Computed values

PET-OMat-S (machine-learned potential) gives trigonal Ir₂NiSi₂ (P3̄m1) a bulk modulus K of 216 GPa.
HSE06 predicts that cubic HfZrSr₂O₆ (Fm3̄m) has a calculated bandgap of 5.09 eV.
mBJ gives tetragonal Y₂SiCrO₈ (I4̄) (at p = 6 GPa) a calculated bandgap of 1.16 eV.
HSE06 predicts that MgGeAs2 (I-42d) (at 2 GPa) has a calculated minimum direct energy gap of 1.743 eV and a m_h* (harmonic average over directions) of 0.214 mₑ.
In the lab, unstrained VBiO4 (Pbcn) shows a volume of 13.51 Å³/atom (diffraction). SevenNet-l3i5 (machine-learned potential) gives tetragonal scheelite VBiO₄ (+1.6% (001) biaxial strain) an average volume per atom of 13.3 Å³/atom.
HSE06+D3 predicts that cubic In₂MgSe₄ (Fd3̄m) has a theoretical density of 5.306 g/cm^3, a mean distance to the closest neighbouring atom of 2.622 angstrom, a cell length a of 11.26 angstrom and a smallest separation between any indium atom and another atom of 2.736 angstrom.
MACE-MPA-0 (machine-learned potential) gives monoclinic CaGe₄O₉ (C2) (+1% (010) biaxial strain) an energy difference ΔE with respect to the unstrained lattice of 1.634 meV atom⁻¹ and a half-trace of the in-plane stress tensor (compression negative) of 2.061 GPa.
HSE06 gives Hf4GaS8 (F-43m) an average volume per atom of 21.8 Å³/atom.
r2SCAN gives tetragonal Sn₂GeSiO₈ (I4̄) an average volume per atom of 10.1 Å³/atom.
MACE-MPA-0 (machine-learned potential) gives BaNbAs2O8 (P-3m1) a C44 of 30.95 GPa, a VRH Poisson's ratio of 0.281, a polycrystalline longitudinal sound velocity of 4.728 km/s, a S-wave velocity of the polycrystalline material of 2.611 km/s and a Debye temperature (elastic) of 337.9 K.
r²SCAN+rVV10 gives tetragonal Rh₂Nb (I4/mmm) a DOS near E_F (about ±0.2 eV) of 0.949 states/eV per atom and an average Fermi velocity of 4.905 10⁵ m/s.
PBE0@PBE predicts that a two-dimensional (2D) nanosheet of MoWO₆ (in-plane strain: -1%, biaxial) (remark: doubtful) has a VBM depth below vacuum of 10.26 eV.
PBEsol predicts that orthorhombic Al₆NiRhCo₄ (Imm2) (+1% strain applied along the [001] axis) has a d_max from Rh to its first coordination shell of 2.884 angstrom and a mean transverse normal strain of -0.270 %.
r2SCAN gives monoclinic In₅Au₆ (C2/m) (-3% strain applied along the [100] axis) an average volume per atom of 21.1 Å³/atom.
TASK gives monoclinic SnAgFrCl₂F₄ (C2) a calculated minimum direct energy gap of 4.334 eV.
r2SCAN predicts that orthorhombic GaCaF₅ (Immm) has a calculated minimum direct energy gap of 6.914 eV.
PBEsol predicts that orthorhombic RuTe₅ (Cmmm) has a theoretical density of 7.496 g/cm^3, a mean distance to the closest neighbouring atom of 2.789 angstrom, a cell length a of 4.012 angstrom, a b lattice parameter of 14.06 angstrom, a cell parameter along the c axis of 5.804 angstrom and a mean distance between the ruthenium site and the 6 closest atoms of 2.720 angstrom.
rVV10 predicts that trigonal Pb₂VTiS₈ (P3̄m1) has a C13 of 19.89 GPa, a C33 of 41.16 GPa, a C44 of 5.63 GPa, a largest local magnetic moment (spin contribution) of 1.301 Bohr magnetons and a VRH Poisson's ratio of 0.336.
SCAN+rVV10 gives Na6CrS4 (P63mc) (no spin) a calculated bandgap of 0.42 eV.
PBEsol gives trigonal GaAl₆ScN₈ (P3m1) an average volume per atom of 11.0 Å³/atom.
PET-OMAD-S (machine-learned potential) predicts that rhombohedral InB₃N₄ (R3m) (remark: without LO-TO splitting) has a maximum zone-center phonon frequency (no LO-TO splitting) of 1195 cm-1.
SevenNet-l3i5 (machine-learned potential) gives TaZn2 (Fd-3m) a formation energy of -0.10 eV/atom.
r²SCAN+rVV10 predicts that cubic Fe₇Rh (Fm3̄m) (at the lattice parameters of RhNi₇) has a total magnetic moment per atom of 2.47 Bohr magnetons per atom.
r2SCAN gives rhombohedral Ti₂WZr₂C₅ (R3m) (+1% strain applied along the [0001] axis) a cell length a of 3.169 angstrom, a cell parameter along the c axis of 39.28 angstrom, a theoretical density of 7.615 g/cm^3, a mean distance to the closest neighbouring atom of 2.232 angstrom, a shortest W nearest-neighbour distance of 2.201 angstrom and a d_max from W to its first coordination shell of 2.204 angstrom.
r2SCAN gives AlYAg2 (Fm-3m) a formation energy of -0.36 eV/atom.
PBEsol+DMFT predicts that tetragonal NiCo₂Mn (I4̄m2) has a calculated bandgap of 0.00 eV.
PBEsol gives BaNiSe3 (P63/mmc) an average volume per atom of 22.9 Å³/atom.
r2SCAN predicts that tetragonal Pt₄YCa₃ (I4/mmm) (-1.5% strain applied along the [001] axis) has a mean transverse normal strain of 0.498 %.
HSE06+D3(BJ) predicts that monoclinic C₂H₂N₆O₄ (P2₁/c) (at p = 4 GPa) has a CBM effective mass of 4.70 mₑ.
HSE06 predicts that Ta2V3Rh (R-3m) (remark: without LO-TO splitting) has a maximum zone-center phonon frequency (no LO-TO splitting) of 385 cm-1.
EAM (force field) predicts that tetragonal Al₅TaTi₄ (P4/mmm) (remark: doubtful: it relaxed to a cell whose proportions differ from the given one's by over 8%; without LO-TO splitting) has a maximum zone-center phonon frequency (no LO-TO splitting) of 282 cm-1.
PBEsol predicts that cubic ScB₃N₄ (P4̄3m) has a bulk modulus K of 272 GPa.